Formula  Symmetry  Case  Theory  Remark  Result  experiment
N3 Nb1 Ta2  No. 189  -1.5% biaxial strain in the (0001) plane  PET-MAD-S 1.6 (machine-learned potential)  -  strain energy per atom 10.45 meV atom⁻¹; mean biaxial stress (tension positive) -10.71 GPa  -
Se8 Ti2 V1 Zr1  No. 164  -  rVV10  -  magnetization M 0.1 μ_B/atom  -
Nb1 W4  No. 12  -  GGA-PBEsol  -  formation enthalpy -0.1 eV/atom  -
Bi2 Pb1 Te4  -  isolated sheet  r²SCAN  -  electron affinity (EA) 4.3 eV  -
NaGeI3  R3m  -  r²SCAN  -  direction-averaged hole mass m$_h$ (harmonic mean) 0.216 m0  -
GeS2  Ibam  +2.4% biaxial strain in the (001) plane  r²SCAN+D3(BJ)  -  average electron effective mass 0.71 m0  -
Cd1 Mn1 S2  No. 8  +0.8% uniaxial strain along [100]  GGA-PBEsol  -  magnetization M 1.2 μ_B/atom  -
Cr1 Nb1 O4  No. 65  -  GGA-PBEsol  -  mean atomic volume 11 Å³/atom  -
Ca1 Hg5  No. 216  -  GGA-PBE  doubtful  total DOS at the Fermi energy 0.588 states/eV per atom  -
LiAlO2  R3m  at 4.5 GPa  PET-OMat-S (machine-learned potential)  -  mean atomic volume 9 Å³/atom  LiAlO2 (P41212) at ambient pressure: volume = 10.43 Å³/atom (345 K, diffraction)
Bi1 Sb1 Te4 Tl2  No. 12  +0.75% uniaxial strain along [100]  GGA-PBE  -  mean atomic volume 35 Å³/atom  -
Tl2BiSbS4  C2/m  +4.5% shear strain between [100] and [010]  GGA-PBEsol  -  strain energy per atom 6.115 meV atom⁻¹; τ 1.708 GPa  -